Calculated properties

crystal & space group & system & functional & remark & work function Φ [eV] & experiment \\
\hline
tetragonal ordered Hf$_{0.5}$Zr$_{0.5}$N & #123 & (110) facet, film thickness 4.5 Å & DFT (PBEsol) & - & 2.88 & - \\
CdI2-type FeBr2 & P-3m1 & sheet, 3 layers & DFT (LDA) & - & 5.07 & - \\
C54 TiSi$_{2}$ & - & (100) facet, film thickness 6.0 Å & DFT (LDA) & - & 4.15 & TiSi2 (Fddd): work function = 3.95 eV \\
orthorhombic TiIrO$_{4}$ & #65 & (100) facet, film thickness 6.4 Å & r²SCAN+D3(BJ)-ATM & - & 5.81 & - \\
monoclinic Na$_{6}$ZnGe$_{2}$ & #12 & (010) facet, film thickness 10.4 Å & r²SCAN+D3(BJ) & doubtful & 3.12 & - \\
body-centered cubic Mo & - & (110) facet, film thickness 11.2 Å & DFT (r2SCAN) & - & 4.49 & work function = 4.95 eV ((110) face) \\
arsenopyrite FeAsS & - & (001) facet, film thickness 10.5 Å & PW91 & doubtful & 4.77 & - \\
orthorhombic ordered Hf$_{0.5}$Ti$_{0.5}$N & #59 & (001) facet, film thickness 5.3 Å & DFT (PBE) & - & 3.77 & - \\
orthorhombic MoFe$_{2}$B$_{4}$ & #71 & (001) facet, film thickness 12.5 Å & DFT (r2SCAN) & doubtful & 4.37 & - \\
ZrTiSn$_{2}$S$_{4}$Se$_{4}$ & - & nanosheet & DFT (PBEsol) & doubtful & 5.73 & - \\
trigonal ScInAlN$_{3}$ & #156 & (11$\bar{2}$0) facet, film thickness 4.7 Å & DFT (PBEsol) & - & 4.39 & - \\
LiPd2Sb & Fm-3m & (110) surface, 6.8 Å film & DFT (PBE) & - & 4.21 & - \\
4H-NbSe$_{2}$ & #187 & nanosheet, 1-layer & DFT (LDA) & - & 5.86 & NbSe2 (P63/mmc): work function = 5.9 eV \\
Au$_{3}$CuIn$_{2}$ & - & (110)-cut slab, ~8 Å thick, outermost In replaced by Ga & r²SCAN+SOC & - & 4.72 & - \\
ordered W$_{0.5}$Mo$_{0.5}$S$_{2}$ & - & Bi on the Mo site (BiMo) in a sheet, with 25% bismuth & DFT (LDA) & - & 5.75 & - \\
tetragonal LaLuN$_{2}$ & #123 & (110) facet, film thickness 7.5 Å & DFT (LDA) & - & 2.90 & - \\